First-principles data

| compound | space group | case | functional | result | expt. |
|---|---|---|---|---|---|
| CoFe4Zr | F-43m | - | DFT (r2SCAN) | magnetization M 1.82 Bohr magnetons per atom | - |
| Si2CN4 | Aea2 | - | DFT (r2SCAN) | computed band-gap energy 4.92 eV | - |
| Be2AcF7 | R-3 | - | hybrid DFT (HSE06) | computed lowest direct bandgap 9.87 eV | - |
| rock-salt SnS | - | - | HSEsol | computed band-gap energy 0.00 eV | SnS (orthorhombic): band gap 1.09 eV (indirect, bulk) |
| Ta3WC3 | R-3m | - | DFT (r2SCAN) | magnetization M 0.00 Bohr magnetons per atom | - |
| kesterite CdCu2GeS4 | I-4 | - | DFT (r2SCAN) | volumetric mass density 4.61 g/cm^3; energy above the convex hull of competing phases 14 meV per atom; cohesion energy 3.58 eV atom⁻¹ | CdCu2GeS4 (orthorhombic, Pmn21): density 4.6 g/cm³ (from X-ray cell) |
| CoNaKO3 | P2_1 | transition: Néel | r²SCAN linear response | θ_CW (linear response) -1025 K; linear-response magnon bandwidth W 128 meV; magnon velocity from linear response 52.4 km s⁻¹ | - |
| P2Se2S | Cmc2_1 | - | HSE06+D3 | computed band-gap energy 1.85 eV | - |
| FeKN | P4/nmm | - | r²SCAN+rVV10 | cell volume per atom 19.7 Å^3/atom | - |
| ordered Bi2Te1.5Se1.5 | Pmn2_1 | - | r²SCAN+rVV10 | cell volume per atom 32.3 Å^3/atom | - |
| LiCrTiO4 | Pmc21 | - | r²SCAN+U | magnetization M 0.00 Bohr magnetons per atom | - |
| Sc2OsPb | P4/mmm | - | DFT (r2SCAN) | volumetric mass density 9.75 g/cm^3; energy above the convex hull of competing phases 4 meV per atom; cohesion energy 5.27 eV atom⁻¹; electronic DOS g(E_F) 0.25 per eV per atom | - |
| HfCl2 | Pnma | - | hybrid DFT (HSE06) | computed band-gap energy 1.32 eV | - |
| Zr2Hf3BSb3 | P6_3/mcm | - | r²SCAN+rVV10 | enthalpy of formation -0.80 eV atom⁻¹ | - |
| NbCoO4 | C2/m | - | r²SCAN+U | compression modulus 192 GPa | - |
| VO2H | Pmn2_1 | - | r²SCAN+U+rVV10 | cell volume per atom 8.2 Å^3/atom | - |
| Bi3LiO6 | R-3 | - | r²SCAN+D4 | magnetization M 0.00 Bohr magnetons per atom | - |
| PbFCl-type BaClF | - | - | hybrid DFT (HSE06) | magnetization M 0.00 Bohr magnetons per atom | - |
| Al3Zr2Hf2 | P6/mmm | - | DFT-PBE | magnetization M 0.00 Bohr magnetons per atom | - |
| CuLiSe | Pnma | - | DFT (r2SCAN) | magnetization M 0.00 Bohr magnetons per atom | - |
| SnLu2CaO6 | P-1 | - | DFT-PBE | enthalpy of formation -2.88 eV atom⁻¹ | - |
| RuNd2NaO6 | P2_1/c | - | DFT (r2SCAN) | cell volume per atom 12.9 Å^3/atom | volume 12.79 Å³/atom (diffraction) |
| Ta2SrO6 | Pbcn | - | hybrid DFT (HSE06) | cell volume per atom 13.5 Å^3/atom | Ta2SrO6 (Pnma): volume 13.12 Å³/atom (diffraction) |
| Bi2Pb2O4S | Cmmm | - | rev-vdW-DF2 | enthalpy of formation -1.02 eV atom⁻¹ | - |